Simulation summary

- monoclinic ZrO2 [P21/c], +3% shear deformation between [010] and [100]: evGW@r2SCAN computed bandgap energy 5.9 eV [lab value: unstrained ZrO2 (P21/c): band gap 5.5 eV]
- Kr [P63/mmc]: PET-OMat-S+D3(BJ) (machine-learned potential) incompressibility 4 GPa [lab value: Kr (solid, Fm-3m): bulk modulus 3.45 GPa (0 K, zero-temperature value)]
- Al3 Ga2 P8 Sc3 [Cmm2], ε_biax = +1.6% in the (001) plane, all other strains zero: LDA hole eff. mass (directional harmonic avg.) 1.511 m_e
- K5AgO2Po [P4/mmm]: r²SCAN mean atomic volume 31 Å³/atom
- face-centered cubic Ta: HSE06 (remark: doubtful: it includes the strain energy of another functional's geometry) ΔE (vs. Cccm phase) 159.1 meV/atom
- Ni1 Pd1 Zn10 [Imm2], uniaxially strained by +2.25% along [010]: r²SCAN computed bandgap energy 0.0 eV
- Al1 Au6 Ru1 [P4/mmm]: PBEsol+DMFT largest paramagnetic-state d-shell local moment at long times 0.688 μ_B, largest unscreened (instantaneous) d-shell local moment 1.661 μ_B, QP mass enhancement 1.567
- Cu12 In3 Sn1 [P4/mmm]: r²SCAN mean atomic volume 14 Å³/atom
- Al1 Co1 Cu1 [F-43m]: EAM (force field) lowest zone-center optical phonon frequency (negative if imaginary) 204.3 1/cm
- F12 Fe1 Ge2 Mn3 [C2], lattice parameters set to Mn3FeSn2F12 values: r²SCAN average nearest-neighbour interatomic distance 1.994 Å, mean distance between the germanium site and the 6 closest atoms 2.383 Å
- Pd1 Si1 Y1 [P63/mmc]: PET-OMat-S (machine-learned potential) elastic constant C44 41.66 GPa, Hill-averaged Poisson ratio 0.342, polycrystalline P-wave velocity 4.594 km s⁻¹, v_t (polycrystal) 2.249 km s⁻¹, Debye temperature from elastic wave velocities 277.9 K
- Co3 Ru2 Si10 [R-3m]: AM05 mean atomic volume 13 Å³/atom
- Br6 Cs2 K1 Y1 [I4/mmm]: HSE06 lattice constant a 11.86 Å, crystal density 3.474 g/cm3, average nearest-neighbour interatomic distance 3.100 Å
- C1 Co1 Re1 Si2 Y2 [Cm]: LDA electronic density of states near the Fermi level (within about 0.2 eV) 0.418 states/eV per atom
- C4H5N3Se [P-1]: r2SCAN+D3(BJ) (remark: doubtful) electron effective mass 1.94 m_e
- C2 N5 Ti6 Zr1 [Cm]: r²SCAN mean atomic volume 10 Å³/atom
- Co2 In3 Mn1 [P4/mmm]: PBEsol+SOC electronic density of states near the Fermi level (within about 0.2 eV) 0.793 states/eV per atom, maximum local spin moment 3.279 μ_B, maximum absolute local orbital moment 0.033 μ_B
- Br3 Cl1 V1 [Pmn21]: r2SCAN+D3(BJ) spin polarization near E_F 100 %
- Co1 La1 O3 [R-3c], (0001) biaxial strain, ε = -1%: MS2 elastic strain energy 2.786 meV/atom, mean biaxial stress (tension positive) -3.687 GPa
- Co2 Ir5 Rh1 Zr8 [Cm]: vdW-DF2 electronic density of states near the Fermi level (within about 0.4 eV) 0.656 states/eV per atom
- Al1 Cu1 Pt1 Ru1 [F-43m]: MACE-MPA-0 (machine-learned potential) mean atomic volume 14 Å³/atom
- Mo3Co4Sn2 [P-3m1], +2.25% shear strain between [1-100] and [0001]: PET-OMat-S (machine-learned potential) elastic strain energy 0.537 meV/atom, shear stress τ 0.514 GPa
- Sb1 Sc1 Se3, free-standing 2D crystal, biaxially strained in plane by +1.6%: LDA electron effective mass 0.19 m_e
- Ag1 Au1 Nb16 [C2/m]: HSE06 (remark: doubtful: it includes the strain energy of another functional's geometry) enthalpy of formation 0.0 eV atom⁻¹